With DFT-r2SCAN, we obtain for rhombohedral BaPbHf2B4O12 [R32, No. 155] a shear modulus of 40 GPa and a Young's modulus of 106 GPa.
Calculations on L12-ordered Au3Ag (start: PBEsol) with G₀W₀@PBEsol yield a lifetime of electrons at 2 eV by G0W0 from PBEsol of 16.5 fs, an inelastic mean free path of electrons at 2 eV by G0W0 from PBEsol of 24.5 nm, a lifetime of holes at 2 eV by G0W0 from PBEsol of 23.0 fs, an inelastic mean free path of holes at 2 eV by G0W0 from PBEsol of 7.3 nm and an inelastic mean free path of electrons at 5 eV by G0W0 from PBEsol of 4.3 nm.
With PBE0, we obtain for cubic BeCl2 [P213, No. 198] an electronic permittivity of 2.79, a lowest optical vibration at Γ of 69 cm⁻¹ and a highest vibration at Γ, with the longitudinal shift of 775 cm⁻¹.
With DFT-r2SCAN, we obtain for rhombohedral NbS2 [R-3m, No. 166] a root-mean-square Fermi velocity of 4.79 10⁵ m/s, a plasma frequency along a of 5.20 eV, a plasma frequency along b of 5.20 eV, a plasma frequency along c of 1.59 eV and a mean plasma frequency within the layers in r2SCAN of 5.20 eV.
Calculations on rhombohedral HfNiO3 [R-3, No. 148] with r2SCAN+U yield a largest atomic moment of 1.72 μB, a magnetisation of 0.00 T and a lead of parallel spins over the best other order of -2 meV per magnetic atom.
With Boltzmann equation in r2SCAN+rVV10, we obtain for tetragonal AlInAuAgTe4 [I-4, No. 82] (temperature: 300) a mean width of the phonons, as a share of their frequency, at 300 K by the Boltzmann equation in r2SCAN of 10.31 %.
With perturbation theory (r2SCAN), we obtain for tetragonal Bi2Hg2CaSrNa2 [I-42d, No. 122] (temperature: 300, bands: hse06, carriers: holes, doping: 19) an electronic permittivity, as AMSET was given it of 23.7.
Calculations on orthorhombic HgCs2Cl4 [P21212, No. 18] with r2SCAN+rVV10 yield a volume of 35.7 Å³/atom. Experimentally, HgCs2Cl4 (Pnma) has a volume of 35.76 Å³/atom (295 K, diffraction).
With DFT-r2SCAN, we obtain for the (11-22) surface of ReRuB2 [P-6m2] a surface energy of 3.06 J/m2.
Calculations on hexagonal LiBa2ZrP3O12 [P63, No. 173] with DFT-r2SCAN yield a shear modulus of 33 GPa and a Young's modulus of 80 GPa.
Calculations on rhombohedral Li3GeSb3Te7 [R3, No. 146] with DFT-r2SCAN yield an energy of formation of -0.44 eV/atom.
With DFT-r2SCAN, we obtain for CaF2-type NiSi2 a phonon-limited resistivity at 300 K of 11.7 μΩ cm. Experimentally, it has a resistivity of 50 μΩ cm (295 K).
Calculations on Mg3VS4 [Pm-3m] (temperature: 300, grain: 20) with Boltzmann equation in r2SCAN+rVV10 (remark: without scattering by spins) yield a mean lattice thermal conductivity at 300 K by the Boltzmann equation in r2SCAN of 22.93 W/(m K), a lattice thermal conductivity in its worst direction at 300 K by the Boltzmann equation in r2SCAN of 22.93 W/(m K), a ratio of the best direction's lattice thermal conductivity to the worst's at 300 K by the Boltzmann equation in r2SCAN of 1.00 and a mean lattice thermal conductivity in r2SCAN with dispersion forces at 300 K in grains of 20 nm of 7.3 W/(m K).
With DFT-r2SCAN, we obtain for orthorhombic Al2CaC2 [Pnma, No. 62] a net moment of 0.00 μB/atom.
With DFT-HSE06, we obtain for tetragonal TlRh2Zr2Li2Sb [I-42d, No. 122] a calculated least direct gap of 1.67 eV and a calculated band gap with spin-orbit coupling of 1.56 eV.
With Boltzmann equation in the hybrid HSE06, we obtain for alpha-TeO2 [P41212] a share of the lattice thermal conductivity that is tunnelling between modes at 300 K by the Boltzmann equation in HSE06 of 10.00 %, a ratio of the best direction's lattice thermal conductivity to the worst's at 300 K by the Boltzmann equation in HSE06 of 1.05, a lattice thermal conductivity in its worst direction at 300 K by the Boltzmann equation in HSE06 of 3.11 W/(m K), a mean width of the phonons, as a share of their frequency, at 300 K by the Boltzmann equation in HSE06 of 3.20 % and a mean lattice thermal conductivity in HSE06 at 300 K of 3.2 W/(m K). Measurements on it find a thermal conductivity of 3 W/(m K) (paratellurite, single crystal).
Calculations on the (110) surface of AgAlSeS [Cc] with DFT-r2SCAN yield a surface energy of 0.44 J/m2.
Calculations on monoclinic Al2Ag2Se3S [C2, No. 5] with DFT-r2SCAN yield an electronic permittivity by r2SCAN of 5.89.
Calculations on a monoclinic Be2Zn3Te5(30-1) slab [C2, No. 5] with DFT-r2SCAN yield a surface energy of 0.36 J/m2.
Calculations on orthorhombic NbMg3N3F [Pmmm, No. 47] with DFT-r2SCAN yield a density of 4.55 g/cm³, an energy above competing phases of 98 meV/atom, a cohesive energy of 4.92 eV/atom and a states at Fermi level of 0.15 per eV per atom.
With DFT-HSE06, we obtain for orthorhombic WYB4 [Pbam, No. 55] a calculated least direct gap of 0.54 eV, a density of 8.33 g/cm³ and an energy above competing phases of -55 meV/atom.
Calculations on cubic Cu3TaPo4 [P-43m, No. 215] with DFT-r2SCAN yield an energy of formation of -0.07 eV/atom.
With r2SCAN+rVV10, we obtain for a monoclinic B6O7N5H11(10-1) slab [P21, No. 4] a surface energy of 0.51 J/m2.
Calculations on cubic Tc2MoHf [Fm-3m, No. 225] with DFT-r2SCAN yield a phonon-limited resistivity at 300 K along the best direction in r2SCAN of 14.78 μΩ cm, a ratio of the highest to the lowest resistivity by direction in r2SCAN of 1.00, a phonon-limited resistivity at 77 K by Ziman's formula of 1.76 μΩ cm, a rise of the phonon-limited resistivity with temperature at 300 K in r2SCAN of 0.376 % per K, a Drude lifetime of the electrons at 300 K in r2SCAN of 21.3 fs and a plasma energy in r2SCAN of 3.94 eV.
Calculations on hexagonal V5Si3B [P63/mcm, No. 193] with DFT-r2SCAN yield a net moment of 0.00 μB/atom.
With DFT-r2SCAN, we obtain for monoclinic Mn4RbO8 [P21/m, No. 11] an energy of formation of -2.08 eV/atom.
Calculations on orthorhombic Bi3Sr6O [Cmc21, No. 36] with r2SCAN, intrinsic part, bands filled at 300 K yield a spin Hall conductivity in r2SCAN with the spin along its own flow of 35 ħ/e S/cm and a spin Hall conductivity in r2SCAN of -4 ħ/e S/cm.
Calculations on trigonal Ge4S5 [P-3m1, No. 164] with DFT-PBEsol yield a shear modulus of 20 GPa and a Young's modulus of 51 GPa.
With DFT-r2SCAN, we obtain for Y6Rh5Cu [Cmmm] a volume of 20.1 Å³/atom.
With DFT-HSE06, we obtain for monoclinic NO2B2F7 [C2, No. 5] a calculated least direct gap of 6.09 eV.
With vdW-DF-cx, we obtain for tetragonal Al2Zn2Ge [I4/mmm, No. 139] an energy of formation of 0.08 eV/atom.
Calculations on orthorhombic BeO [Pnma, No. 62] (temperature: 300, grain: 20) with r2SCAN+rVV10 yield a lattice thermal conductivity in its best direction at 300 K by the Boltzmann equation in r2SCAN of 184.88 W/(m K), a mean lattice thermal conductivity with one isotope of each element at 300 K by the Boltzmann equation in r2SCAN of 137.93 W/(m K), a share of the heat-carrying phonons' scattering that is by four-phonon collisions at 300 K by the Boltzmann equation in r2SCAN of 5.1 %, a free path beyond which half of the heat is carried at 300 K by the Boltzmann equation in r2SCAN of 129.7 nm, a lattice thermal conductivity along a at 300 K by the Boltzmann equation in r2SCAN of 139.37 W/(m K) and a lattice thermal conductivity along b at 300 K by the Boltzmann equation in r2SCAN of 184.88 W/(m K). When BeO (bromellite, P63mc) is measured, the thermal conductivity is 370 W/(m K) (in the basal plane).